Simulation summary

r2SCAN run on wurtzite-stannite Li2CdGeS4 finished: V/N = 21.3 Å³ per atom; vs expt.: volume 21.10 Å³/atom (296 K, diffraction)